DFT results

1. K3AsSe2S2 (space group Pnma): HSE06 magnetic moment per atom 0.00 μB per atom
2. InGaSnGe2Te (space group Pmma), (116) surface: r2SCAN+rVV10 vacuum work function 4.57 eV
3. ZrAs2Se5 (space group C2/m, No. 12): r2SCAN+rVV10 theoretical density 5.35 g/cm3, E_compound − E_competing phases 25 meV per atom, cohesive energy (E_coh) 3.86 eV atom⁻¹
4. MoMn2As2 (molybdenum manganese arsenide) (space group Cm, No. 8): r2SCAN+rVV10 theoretical density 7.28 g/cm3, cohesive energy (E_coh) 4.15 eV atom⁻¹, DOS(EF) 0.36 per eV per atom
5. (11-21) hexagonal tricopper phosphide surface, different surface termination: r2SCAN+rVV10 surface energy 1.14 J m⁻²
6. periclase (magnesium monoxide): r2SCAN0 atomic volume 9.1 Å³/atom [observed: volume = 9.44 Å³/atom (diffraction)]
7. Cs5KAsI3 (space group P21/c): r2SCAN formation enthalpy -1.23 eV atom⁻¹
8. MnV2S3 (manganese vanadium sulfide) (space group R-3c, No. 167): r2SCAN elastic shear modulus 57 GPa, Young's modulus 141 GPa